DFT results

formula	space group	theory	remark	calculated band gap [eV]	measured
Hf2O6Th	C2/m, no. 12	hybrid DFT (HSE06)	-	6.67	-
Bi2Se3	P-3c1	hybrid DFT (HSE06)	-	0.91	Bi2Se3 (tetradymite, R-3m): band gap = 0.27 eV (298 K)
Cs8Hf2Zr2Ti11GeO35Te	P1	DFT (r2SCAN)	-	2.90	-
Ba3Tb4O9	R32	hybrid DFT (HSE06)	4f levels left out	4.69	-
CsKSi2	P23, no. 195	DFT (r2SCAN)	-	1.47	-
O4PdZn2	P4122, no. 91	DFT (r2SCAN)	-	1.59	-
Be2GaPN4	Pmn21	hybrid DFT (HSE06)	-	6.22	-
CaLu2S6Zr	C2/c, no. 15	r²SCAN+rVV10	-	1.83	-
CaMg5N4	P63/mmc, no. 194	DFT (r2SCAN)	-	0.56	-
Cr3Te4	C2/m	DFT (r2SCAN)	-	0.00	-
PbS2Sn	Pm, no. 6	hybrid DFT (HSE06)	-	1.04	PbS2Sn (Pnma): optical gap = 1.05 eV
Cd2Cl12Zn5	Cm, no. 8	r²SCAN+rVV10	-	2.36	-
Ga3N4Sc	Cm, no. 8	DD-r²SCANH with spin-orbit coupling	-	3.80	-
Co4Fe3Zn	R-3m, no. 166	DFT (r2SCAN)	-	0.00	-
Cu2La2O10Ti3	Cmce, no. 64	hybrid DFT (HSE06)	-	2.00	-
TlSe-type TlInS2	I4/mcm	hybrid DFT (HSE06)	-	1.49	TlInS2 (layered, C2/c): band gap = 2.28 eV (fundamental absorption edge)